Computed values

When CaZnSSe (P-4m2) is calculated with r²SCAN, the calculated band-gap energy is 2.18 eV.
We ran MS1 on Mo$_{3}$Ta$_{4}$ (P6/mmm) and found that its ΔE$_{f}$ is 0.02 eV atom⁻¹.
When F$_{2}$H$_{4}$P$_{2}$Sn (C2/m) (-2% biaxial strain parallel to (001)) is calculated with DFT-LDA, the mean atomic volume is 13.1 Å^3/atom.
We ran r²SCAN on SrAlGaPo4 (I222) (remark: without LO-TO splitting) and found that its highest-frequency Γ mode without LO–TO splitting is 289 cm⁻¹.
When MgGe2S2Se (Immm) is calculated with SevenNet-l3i5 (machine-learned potential), the mean atomic volume is 20.6 Å^3/atom.
When Ca$_{3}$N$_{3}$V (Cmcm) is calculated with PET-OMat-S (machine-learned potential), the mean atomic volume is 16.1 Å^3/atom. Experiment gives it a volume of 16.04 Å³/atom (diffraction).
We ran r²SCAN on Ta$_{5}$V (Cmmm) (+2.25% biaxial (010) strain at constant perpendicular cell length) and found that its minimum optical phonon frequency ω$_{min}$ at the Γ point (imaginary modes negative) is 74.50 cm⁻¹.
When HfN$_{2}$NbTi$_{2}$ (Pm) is calculated with PET-MAD-S 1.6 (machine-learned potential) (remark: without LO-TO splitting), the highest-frequency Γ mode without LO–TO splitting is 574 cm⁻¹.
We ran HSEsol on ordered MgS$_{0.25}$Se$_{0.75}$ (R3m) and found that its calculated minimum vertical band gap is 3.517 eV.
When CSi$_{11}$ (P3m1) is calculated with MACE-MPA-0 (machine-learned potential) (remark: without LO-TO splitting), the highest-frequency Γ mode without LO–TO splitting is 637 cm⁻¹.
When Br$_{2}$ClI$_{3}$Li$_{6}$ (P1) is calculated with PET-OMat-S+D3(BJ) (machine-learned potential), the mean atomic volume is 26.3 Å^3/atom.
When GaGeRb (P6$_{3}$/mmc) is calculated with GGA-PBEsol, the K$_{0}$ is 31 GPa.